Simulation summary

* TiRh4Be3 (P4/mmm), (100)-oriented surface: DFT (r2SCAN) surface energy per unit area 2.48 J/m²
* Na3VO4 (Pmn2_1): DFT (r2SCAN) shear modulus μ 17 GPa, Young's modulus (Y) 47 GPa
* LiBa7W8O32 (I-4): DFT (r2SCAN) ρ_calc 6.20 g/cm3, energy relative to competing phases 58 meV atom⁻¹, cohesive energy 6.28 eV per atom, density of states at the Fermi level 0.31 per eV per atom
* PbMgCdO4 (Imma): r2SCAN+rVV10 calculated energy band gap 1.24 eV
* Fe5CoAl6 (P2/m): DFT (r2SCAN) shear modulus μ 76 GPa, Young's modulus (Y) 187 GPa
* CsI4 (P2_1/c), (111)-oriented surface: r2SCAN+rVV10 surface energy per unit area 0.17 J/m²
* Li3GdI3Br3 (Cm): r2SCAN+U, at the ground state's structure estimated EC − E_5d(Ce³⁺) 0.55 eV
* BaNiGe (Pnma), sulfur interstitial (S_i): DFT (r2SCAN) binding energy Eb of one inserted S atom 1.45 eV, relaxation volume Ω_rel of an interstitial sulfur atom 25.9 Å^3, change in total magnetization of the cell upon insertion of one S atom 0.00 Bohr magnetons
* MgZr4N5 (I4/m), interstitial P: DFT (r2SCAN) (remark: with one N atom pushed out of its site) binding energy Eb of one inserted P atom -5.61 eV, relaxation volume Ω_rel of an interstitial phosphorus atom 22.0 Å^3
* Sc3Ge2 (P4/mbm), bromine interstitial (Br_i): DFT (r2SCAN) binding energy Eb of one inserted Br atom 0.55 eV, relaxation volume Ω_rel of an interstitial bromine atom 16.5 Å^3, change in total magnetization of the cell upon insertion of one Br atom -0.47 Bohr magnetons
* Pd4AuB (C2/m), (10-1)-oriented surface: DFT (r2SCAN) (remark: on (10−1), next to Pd) activation barrier Ea for H2S(ads) dissociation calculated with the r2SCAN functional 0.25 eV, transition-state (TS) energy for H2S splitting at the r2SCAN level -0.636 eV, energy of dissociatively adsorbed H2S with adjacent fragments, using the r²SCAN functional -1.56 eV
* Cu8Ti15SiO40 (P1): hybrid DFT (HSE06) (remark: the magnetic order is undecided) largest atomic magnetic moment 0.76 Bohr magnetons, spontaneous magnetization 0.00 T, min(E_non-FM) − EFM -7 meV per magnetic atom
* BiSc3S6 (P21/m), (20-1) surface: DFT (r2SCAN) r2SCAN energy change on adsorption of H2 without dissociation -0.13 eV
* PrNb2Ir2 (I4/mmm), (103)-oriented surface: DFT (PBEsol) surface energy per unit area 1.90 J/m²
* Sr8Mn2FeN8 (C2/m), neutral N vacancy, N-rich: DFT (r2SCAN) ΔEf 2.62 eV
* BaSiN2 (Cmce): hybrid DFT (HSE06) calculated smallest valence-to-conduction band separation at the same k-point 4.30 eV, ρ_calc 5.30 g/cm3, energy relative to competing phases -130 meV atom⁻¹; vs observed: band gap 4.1 eV (powder, diffuse reflectance)